Calculated properties

GW (G₀W₀@HSE06) run on BN (boron nitride) in Fmm2, orthorhombic, shear strain of +1.5% between the [100] and [010] directions finished: calculated minimum direct energy gap = 6.833 eV [expt.: BN (hexagonal (h-BN), P63/mmc): smallest direct gap 6.4 eV (film, 300 K, photocurrent spectroscopy)]
DFT-HSE06 run on BiTaNa2O6 in R3, rhombohedral, (0001) biaxial strain, ε = +1.6% finished: calculated minimum direct energy gap = 2.880 eV
DFT-r2SCAN run on AlScBeSe4 in I-4, tetragonal, constrained to the BeGaAlSe4 lattice finished: calculated minimum direct energy gap = 2.651 eV
DD-r2SCANH run on ZnAl2Te4 in P-42m finished: calculated minimum direct energy gap = 2.639 eV
HSE06+D3(BJ) run on HfZrSnSe6 in P312, -1.5% biaxial strain in the (0001) plane, other dimensions held finished: calculated minimum direct energy gap = 0.639 eV, half-trace of the in-plane stress tensor (compression negative) = -2.338 GPa, energy relative to the unstrained structure = 5.439 meV per atom
PBEsol0 run on HfSH2 in R3m, rhombohedral finished: calculated minimum direct energy gap = 1.688 eV
DD-r2SCANH run on Cs2AuCl in Cmcm, -1.2% biaxial strain in the (001) plane finished: calculated minimum direct energy gap = 1.966 eV
DFT-HSE06 run on B4AsSb3 in I-42m, tetragonal finished: calculated minimum direct energy gap = 1.410 eV
r2SCAN+D3(BJ) run on SnZrHfS6 in Cm, monoclinic, (001) biaxial strain, ε_∥ = +2%, ε_⊥ = 0 finished: calculated minimum direct energy gap = 1.372 eV
DFT-PBEsol run on NaLaOSe in P4/nmm, tetragonal finished: calculated minimum direct energy gap = 2.721 eV
CAM-B3LYP run on Cd5S4Te in P3m1, on the lattice of Hg5S4Te finished: calculated minimum direct energy gap = 3.192 eV [expt.: CdS0.8Te0.2 (alloy, wurtzite, P63mc): optical gap 2.0 eV (film, direct allowed transition, optical transmission)]
DFT-HSE06 run on AlKGe in P-6m2, hexagonal finished: calculated minimum direct energy gap = 1.100 eV
DFT-PBEsol run on Cd2HgZn3Te6 in P3m1 finished: calculated minimum direct energy gap = 0.391 eV
SCAN0 run on Y2GeO5 (yttrium oxyorthogermanate) in Cmc21, orthorhombic, (001) biaxial strain, ε = -1% finished: calculated minimum direct energy gap = 4.963 eV
DFT (LDA) run on ordered ZnSe0.25Te0.75 in R3m, rhombohedral finished: calculated minimum direct energy gap = 0.620 eV
r2SCAN+rVV10 run on BSe (boron monoselenide) in R-3m, rhombohedral, (0001) biaxial strain, ε = +2% finished: calculated minimum direct energy gap = 2.932 eV
HSE12 run on ordered InAs0.8Sb0.2 in I-4m2, tetragonal finished: calculated minimum direct energy gap = 0.458 eV
TM run on Al2GaBN4 in I-4, tetragonal, P = 3 GPa finished: calculated minimum direct energy gap = 3.058 eV
HISS+SOC run on ordered CdS0.6Te0.4 in R3m, rhombohedral finished: calculated minimum direct energy gap = 0.664 eV
M08-HX run on Al2GaNP2 in Cm, monoclinic finished: calculated minimum direct energy gap = 3.297 eV
DFT-HSE06 run on YbNa2Cl4 in I4/mmm, tetragonal finished: calculated minimum direct energy gap = 1.967 eV
DFT-PBEsol run on AlGa4In2N7 in Imm2, orthorhombic finished: calculated minimum direct energy gap = 0.807 eV
HSEsol run on CdRb4P2 in R-3m, rhombohedral finished: calculated minimum direct energy gap = 1.443 eV, harmonic mean of the directional hole effective masses = 1.881 mₑ
DFT-HSE06 run on Mg2Be2OTe3 in P-4m2, tetragonal finished: calculated minimum direct energy gap = 1.877 eV